When LaYS2 (space group R3m) is calculated with DFT (PBEsol), the intrinsic resistivity at 300 K is 23.1 uOhm cm.

When Nb3Au (space group P4/mmm) is calculated with hybrid DFT (HSE06), the atomic volume is 17.7 Å³/atom. In experiments on Nb3Au (Pm-3n), the volume is 17.73 Å³/atom (diffraction).

We ran DD-RSH-CAM+SOC on CaI2 (space group P-62m) and found that its theoretical electronic band gap is 4.40 eV. Experiment gives CaI2 (P-3m1) a band gap of 6.0 eV.

When ZrAl2Mn3 (space group P4/mmm) is calculated with DFT (PBEsol) (remark: doubtful: it relaxed to a cell whose proportions differ from the given one's by over 8%), the atomic volume is 13.7 Å³/atom.

When Sc3H2FBr3I3 (space group Cm) is calculated with r2SCAN+D3(BJ), the atomic volume is 22.1 Å³/atom.

We ran DFT (r2SCAN) on SnPb5S2Te4 (space group Cm) and found that its enthalpy of formation is -0.50 eV per atom.

We ran revTPSS on Ta2MnRu (space group Fm-3m) and found that its atomic volume is 14.8 Å³/atom.

When Zn3CdAl2P2N8 (space group P1) is calculated with hybrid DFT (HSE06), the enthalpy of formation is -0.65 eV per atom.

We ran DFT (r2SCAN) on RbK2TaSe4 (space group I-42m) and found that its crystallographic density Dx is 3.650 g/cm3, its nearest-neighbor distance averaged over all atoms is 2.752 Å, its cell parameter a is 8.285 Å, its lattice parameter c is 8.756 Å and its mean interatomic distance between potassium and its 4 nearest neighbouring atoms is 3.189 Å.

We ran DFT (PBEsol) on Cu2In4SbAsTe4 (space group C222) and found that its atomic volume is 30.2 Å³/atom.

When Hf3NbCN3 (space group P4/mmm) is calculated with DFT (r2SCAN), the density of states within about 0.2 eV of the Fermi energy is 0.314 states/eV per atom.

When HfSiO4 (space group I41/amd) (+2% biaxial strain in the (001) plane) is calculated with MGGAC, the theoretical electronic band gap is 5.94 eV. Experiment gives unstrained HfSiO4 (amorphous) a band gap of 6.0 eV.

We ran HISS on Mg4NiRh (space group Cmmm) and found that its theoretical electronic band gap is 0.00 eV.

We ran vdW-DF3-opt1 on TiRh2Cu (space group P4/mmm) and found that its density of states within about 0.2 eV of the Fermi energy is 0.915 states/eV per atom and its mean carrier speed at the Fermi energy is 2.738 10⁵ m/s.

When AgRhS2 (space group R-3m) is calculated with DFT (r2SCAN), the me* is 0.30 m₀.

We ran DFT (r2SCAN) on ZrHf2SSe5 (space group P3m1) (remark: doubtful: it includes the strain energy of another functional's geometry) and found that its enthalpy of formation is -1.61 eV per atom.

We ran hybrid DFT (HSE06) on CuInTe2 (space group I-42d) (-2% uniaxial strain along [100]) and found that its atomic volume is 30.4 Å³/atom. Experiment gives unstrained CuInTe2 (I-42d) a volume of 29.33 Å³/atom (diffraction).

We ran DFT (PBEsol) on YLu5WO12 (space group P1) and found that its atomic volume is 12.7 Å³/atom.

We ran DFT (PBEsol) on Ti3Au (space group Cmcm) (on the lattice of Ti3Rh) and found that its density of states within about 0.2 eV of the Fermi energy is 1.215 states/eV per atom.

We ran rVV10 on YAuSTe (space group R-3m) (on the lattice of LaAuSTe) and found that its frequency of the lowest Γ-point optical mode (negative values denote imaginary frequencies) is 13.35 cm^-1.

When AlAsO4 (space group F-43m) is calculated with DFT (PBEsol), the me* is 0.51 m₀.

We ran optPBE-vdW on Sc5InN6 (space group P2/m) and found that its atomic volume is 11.8 Å³/atom.

We ran PET-OMAD-S (machine-learned potential) on Ti2NbAl5 (space group Pmmm) (remark: without LO-TO splitting) and found that its ω_max(Γ) is 354 cm^-1.

When Cu2MnSiSe4 (space group I-42m) is calculated with DFT (PBEsol), the G_Hill is 23.51 GPa, the VRH-averaged elastic modulus E is 63.59 GPa, the elastic stiffness coefficient c11 is 92.38 GPa, the elastic stiffness coefficient c12 is 67.07 GPa, the elastic stiffness coefficient c13 is 59.66 GPa and the elastic stiffness coefficient c33 is 89.86 GPa.